Computed values

HSE06+BSE gives AgSnGaF₆ (#143) (using the InSnGaF₆ cell parameters) a lowest direct exciton binding energy of 2.728 eV and a lowest dipole-allowed exciton energy of 3.911 eV. r²SCAN+rVV10 predicts that Sb4SSe3Te2 (R3m) (-3% biaxial strain in the (0001) plane) has a calculated bandgap energy of 0.42 eV. r²SCAN0 gives 2H delafossite CuGaO₂ a calculated smallest valence-to-conduction band gap at the same k-point of 4.839 eV. Experiment gives CuGaO2 (Pna21) a band gap of 1.47 eV (powder, diffuse reflectance absorption edge). optB88-vdW predicts that LaNi2S4 (I41/a) (spins alternating (110) planes) has a calculated bandgap energy of 0.00 eV. HSE06+D3(BJ) gives ZrTiSe₆ (#2) a calculated bandgap energy of 0.49 eV. AM05 predicts that ScFeGe (#139) (ferromagnetic (100) sheets with alternating magnetization) (remark: doubtful: it includes the strain energy of another functional's geometry) has an E − EFM (reference started ferromagnetic) of 0.78 meV per Fe atom. RPA@r²SCAN gives LaGaWO₆ (#149) an E_f of -2.63 eV per atom. OFR2 gives TiZrCN (#99) a 589 nm reflectivity of 33.88 %, a 589 nm refractive index of 2.412, an absorption index k at 589 nm of 1.717, a 193 nm refractive index of 2.018 and an absorption index k at 193 nm of 1.973.